## InGaPSb (space group Pmm2), -1.6% biaxial strain in the (010) plane
DFT (PBEsol) results
lowest optical phonon at the zone centre (negative if imaginary): 41.79 cm⁻¹

## Sr2YSbO6 (space group Fm-3m)
DFT (PBEsol) results
remark: doubtful
hole mass (harmonic mean over directions): 1.282 m_e

## CuNi (space group P-6m2)
DFT (PBEsol) results
remark: doubtful
lattice constant a: 2.467 Å
lattice constant c: 20.44 Å
density: 9.418 g/cm³
mean distance to the nearest neighbour: 2.460 Å
shortest distance from Ni to another atom: 2.448 Å

## ordered Ge<sub>0.5</sub>Sn<sub>0.5</sub>O<sub>2</sub> (space group Cmmm)
GW (G0W0@LDA) results
calculated band gap: 2.85 eV

## YPtBi (space group F-43m)
RPBE results
lowest optical phonon at the zone centre (negative if imaginary): 104.2 cm⁻¹

## KThCuS3 (space group Cmcm)
DFT (PBEsol) results
volume: 24.3 Å³ per atom

## Ti2Pt3Se10 (space group P-3m1), -1% biaxial strain in the (11-20) plane
PBE+D3(BJ) results
lattice constant a: 3.652 Å
lattice constant c: 26.11 Å
density: 8.034 g/cm³
mean distance to the nearest neighbour: 2.525 Å
shortest distance from Ti to its first shell of neighbours: 2.566 Å
longest distance from Ti to its first shell of neighbours: 2.594 Å

## PTeAsSe<sub>2</sub>, freestanding sheet
hybrid DFT (HSE06) results
remark: doubtful: the k-points may have missed a band edge, or a crossing of bands
ionization energy: 4.98 eV

## L11 PtCu (space group R-3m)
DFT (r2SCAN) results
density of states within about 0.2 eV of the Fermi level: 0.389 states/eV per atom
mean Fermi velocity: 8.025 10⁵ m/s

## bcc chromium
PET-OMAD-S (machine-learned potential) results
longitudinal speed of sound in a polycrystal: 6.903 km/s
transverse speed of sound in a polycrystal: 3.456 km/s
elastic Debye temperature: 517.4 K
measured: longitudinal speed of sound 6608 m/s (293 K), transverse speed of sound 4005 m/s, or 4.005 km/s (293 K), Debye temperature 630 K (compiled low-temperature limit)

## ZnCdSSe (space group P3m1)
hybrid DFT (HSE06) results
calculated smallest direct gap: 1.628 eV
measured: Cd0.5Zn0.5S0.5Se0.5 (wurtzite, P63mc): band gap 2.45 eV (film, 300 K, optical transmission)

## HgCdAsBr (space group R3m), -2.4% [0001] uniaxial strain
PET-OMat-S+D3(BJ) (machine-learned potential) results
volume: 31.0 Å³ per atom

## InCd<sub>2</sub>N (space group Cmcm)
DFT (PBE) results
lattice constant a: 3.547 Å
lattice constant b: 21.55 Å
lattice constant c: 4.355 Å
density: 7.057 g/cm³
mean distance to the nearest neighbour: 2.474 Å

## ordered NbAs<sub>0.5</sub>P<sub>0.5</sub> (space group Imm2)
RPBE results
volume: 17.3 Å³ per atom

## MoReS3Se (space group P3m1)
PBE+D3(BJ) results
density of states within about 0.2 eV of the Fermi level: 0.515 states/eV per atom
spin polarisation near the Fermi level: 15.06 %
largest spin moment on one atom: 0.379 μB

## Ge3Sn (space group P-4m2)
GFN1-xTB (tight binding) results
remark: without LO-TO splitting
highest zone-center phonon: 234 cm⁻¹

## SnIn<sub>2</sub>Ag<sub>2</sub> (space group Cm)
DFT (PBEsol) results
volume: 21.4 Å³ per atom

## Ga<sub>10</sub>Co<sub>3</sub>Sc<sub>2</sub> (space group P4/mbm)
DFT (PBE) results
volume: 15.4 Å³ per atom

## PbSi<sub>5</sub>C<sub>3</sub>Ge<sub>3</sub> (space group P3m1)
GFN1-xTB (tight binding) results
density of states within about 0.4 eV of the Fermi level: 0.076 states/eV per atom

## PTO (space group R32)
GW (G0W0@PBEsol) results
calculated band gap: 1.40 eV

## V<sub>2</sub>Ti<sub>3</sub>CN<sub>4</sub> (space group R-3m), +2.4% [11-20] uniaxial strain
MACE-MPA-0 (machine-learned potential) results
volume: 9.5 Å³ per atom

## tetragonal silver mercury iodide
GFN1-xTB (tight binding) results
volume: 37.2 Å³ per atom
measured: volume 36.01 Å³/atom (diffraction)

## MoSSe (space group P-6m2)
PBE+D3(BJ) results
density: 6.205 g/cm³
mean distance to the nearest neighbour: 2.464 Å
lattice constant a: 3.211 Å
lattice constant c: 12.41 Å
mean distance from the Mo site to its 6 nearest neighbours: 2.464 Å

## tetragonal tin monophosphide, biaxial ε<sub>∥</sub> = -1%, (001) plane
PBEsol+D3(BJ) results
density of states within about 0.2 eV of the Fermi level: 0.247 states/eV per atom
mean Fermi velocity: 13.51 10⁵ m/s